| Formula | Space group | Case | Theory | Remark | Result | observed |
|---|---|---|---|---|---|---|
| ZnPtF$_6$ | R$\bar{3}$ | uniaxial strain ∥ [11$\bar{2}$0]: -1% | DFT-PBEsol | - | c lattice constant 13.78 Å; crystallographic density D$_x$ 6.342 g/cc; ⟨d$_{NN}$⟩ 1.951 Å; minimum first-shell distance around Zn 2.020 Å; longest center-to-vertex distance in the Zn coordination polyhedron 2.023 Å | unstrained ZnPtF6 (LiSbF6 type, R-3): density 6.31 g/cm³ (powder); unstrained ZnPtF6 (R-3): a = 4.98, c = 13.82 Å (diffraction) |
| Nb6TlIn | Pm-3 | - | DFT-PBEsol | - | crystallographic density D$_x$ 9.987 g/cc; ⟨d$_{NN}$⟩ 2.702 Å; lattice parameter a 5.263 Å; mean distance between the thallium site and the 12 closest atoms 2.944 Å | - |
| Ni$_5$Au$_3$ | I4/mmm | -2% (110) biaxial strain | DFT-PBE | - | atomic volume 13.4 Å^3/atom | - |
| antifluorite Li2S | Fm-3m | +1.2% biaxial strain in the (110) plane | DFT-PBE | - | wavenumber of the lowest-lying optical phonon at the Brillouin zone centre (negative if imaginary) 300.3 cm-1; average electronic part of the relative permittivity 3.874 | - |
| Cu2NBr | P-4m2 | - | SevenNet-l3i5 (machine-learned potential) | without LO-TO splitting | maximum zone-center phonon frequency (no LO-TO splitting) 526 cm-1 | - |
| NbMo$_3$C$_2$N$_2$ | P3m1 | - | DFT-r2SCAN | - | lattice parameter a 2.903 Å; c lattice constant 11.43 Å; crystallographic density D$_x$ 8.612 g/cc; ⟨d$_{NN}$⟩ 2.169 Å; minimum first-shell distance around Mo 2.140 Å; longest center-to-vertex distance in the Mo coordination polyhedron 2.259 Å | - |
| TiVO$_4$ | Cmmm | - | BLYP | doubtful: it includes the strain energy of another functional's geometry | enthalpy of formation -2.96 eV per atom | - |
| RuRh | R-3m | -2.25% biaxial strain in the (11-20) plane | DFT-r2SCAN | - | c lattice constant 12.93 Å; crystallographic density D$_x$ 12.79 g/cc; ⟨d$_{NN}$⟩ 2.631 Å; minimum first-shell distance around Ru 2.631 Å; longest center-to-vertex distance in the Ru coordination polyhedron 2.714 Å; (11$\bar{2}$0) out-of-plane strain 1.450 % | - |
| ordered Ge$_{0.75}$Sn$_{0.25}$ | P2$_1$/m | -0.8% (001) biaxial strain | DFT-r2SCAN | - | mean density of states in a window of roughly ±0.2 eV centred on E$_F$ 0.092 states/eV per atom; strain energy E$_s$ 1.544 meV/atom; mean in-plane stress σ$_∥$ (positive = tensile) -1.061 GPa | - |
| Rb2AuCuO2 | C2/m | - | GW (G₀W₀@PBE) | - | computed band gap 1.98 eV | - |
| In2AlP3 | Imm2 | - | DFT-PBEsol | - | wavenumber of the lowest-lying optical phonon at the Brillouin zone centre (negative if imaginary) 66.95 cm-1 | - |
| CoB | Pnma | uniaxial ε_[100] = -3.6%, ε$_⊥$ = 0 | DFT (LDA) | doubtful | mean density of states in a window of roughly ±0.2 eV centred on E$_F$ 0.106 states/eV per atom | - |
| hcp Co | - | under an applied pressure of 20 GPa | DFT-PBEsol | - | wavenumber of the lowest-lying optical phonon at the Brillouin zone centre (negative if imaginary) 184.6 cm-1 | - |
| Ga$_2$AlAs$_3$ | P3m1 | uniaxial strain ∥ [11$\bar{2}$0]: +1% | GW (G₀W₀@PBE) | - | computed band gap 1.08 eV | - |
| C14 Laves phase NbFe$_2$ | P6$_3$/mmc | spin polarization neglected | DFT (LDA) | - | mean density of states in a window of roughly ±0.4 eV centred on E$_F$ 1.500 states/eV per atom | - |
| ordered Ba$_{0.5}$Sr$_{0.5}$ZrO$_3$ | Amm2 | +3% (010) biaxial strain | PET-OMat-S (machine-learned potential) | - | atomic volume 15.5 Å^3/atom | - |